DFT results

DFT-PBE run on Al5 As3 Sb2 (R3m, No. 160) finished: CBM effective mass = 0.09 m₀
DFT-PBEsol run on Ga1 In1 N8 Sc2 Y4 (Cm, No. 8), (001) in-plane biaxial strain of -1.2% finished: hole effective mass (harmonic mean over directions) = 0.599 m₀, ΔE vs. the undeformed cell = 4.689 meV per atom, mean in-plane stress (negative in compression) = -4.808 GPa
PET-MAD-S 1.6 (machine-learned potential) run on arsenopyrite (FeAsS), (100) in-plane biaxial strain of +1% finished: volume = 14.5 Å³/atom [experiment: unstrained FeAsS (P21/c): volume = 14.62 Å³/atom (diffraction)]
DFT-PBEsol run on O6 Pb1 Sn1 Y2 (R32, No. 155) finished: volume = 14.9 Å³/atom
DFT (LDA) run on Sc2 Se2 Te1 (R3m, No. 160) finished: C44 = 14.21 GPa
PBE+U run on BaSr3Cr4O12 (P1) finished: ΔH_f = -2.57 eV atom⁻¹
GW (G0W0 from PBE) run on anatase-type SnO2 finished: computed bandgap = 3.12 eV [experiment: SnO2 (P42/mnm): band gap = 3.6 eV (bulk)]
DFT-PBEsol run on O4 Ti1 V1 (P-421m, No. 113), -1.5% [110] uniaxial strain finished: net spin moment = 0.17 μB/atom
MACE-MPA-0 (machine-learned potential) run on Hf1 O6 Zr2 (I4/mmm, No. 139) finished: volume = 11.3 Å³/atom
PBEsol0 run on PbHfO3 (P4mm), at 4 GPa finished: computed bandgap = 3.90 eV [experiment: PbHfO3 (perovskite, Pbam) at ambient pressure: band gap = 3.4 eV (optical measurement)]
DFT-PBEsol run on TiSi (Cmmm), +0.75% biaxial strain in the (001) plane finished: lowest zone-centre optic mode frequency (negative when imaginary) = 147.5 1/cm
DFT-PBEsol run on Ga1 N1 (R-3m, No. 166) finished: CBM effective mass = 0.20 m₀ [experiment: Ga1 N1 (wurtzite, P63mc): electron mass = 0.2 m_e (300 K)]
DFT-PBE run on Ag1 Au3 Cu1 In1 (P-6m2, No. 187), under 2.5 GPa pressure finished: N(E) within ~0.2 eV of E_F = 0.281 states/eV per atom
optB88-vdW run on Al1 As2 In1 (P-3m1, No. 164), at the lattice parameters of GaAlAs2 finished: N(E) within ~0.2 eV of E_F = 0.355 states/eV per atom, avg. Fermi velocity v_F = 6.269 10⁵ m/s
DFT-PBE run on Ag1 Ba1 Na1 Se4 Sn1 (C2, No. 5), under 4 GPa pressure finished: b = 7.931 Å, theoretical density = 5.445 g/cm³, average nearest-neighbor distance = 2.679 Å
DFT (r2SCAN) run on YAlO3 (Imma), on the lattice of LaAlO3 finished: average nearest-neighbor distance = 2.007 Å, average Y-site bond length (12 nearest neighbors) = 2.697 Å
DFT-PBE run on Cd7 S3 Se2 Te2 (Imm2, No. 44), (010) in-plane biaxial strain of -0.5% finished: volume = 29.6 Å³/atom
DFT-PBE run on Al1 Ga4 In1 N6 (Cm, No. 8) finished: hole effective mass (harmonic mean over directions) = 0.432 m₀
DFT (LDA) run on Al1 N3 Sc2 (C2/m, No. 12) finished: hole effective mass (harmonic mean over directions) = 0.402 m₀
MACE-MPA-0+D3(BJ) (machine-learned potential) run on Sb4 Se3 Te3 (Pm, No. 6) (remark: without LO-TO splitting) finished: highest Γ-point phonon frequency = 195 1/cm
MACE-MPA-0 (machine-learned potential) run on Cd3 Hg1 Te4 (Pm, No. 6) finished: volume = 36.9 Å³/atom
vdW-DF run on In3 N7 Sc4 (R-3m, No. 166), ordered, space group R-3m, 14% unlike pairs finished: ΔH_f = -1.16 eV atom⁻¹
DFT-PBEsol run on Al1 Cu1 Ni1 (I4mm, No. 107) finished: computed bandgap = 0.00 eV
GFN1-xTB (tight binding) run on As3 In4 P1 (P-43m, No. 215), (001) in-plane biaxial strain of +0.8% finished: lowest zone-centre optic mode frequency (negative when imaginary) = 19.62 1/cm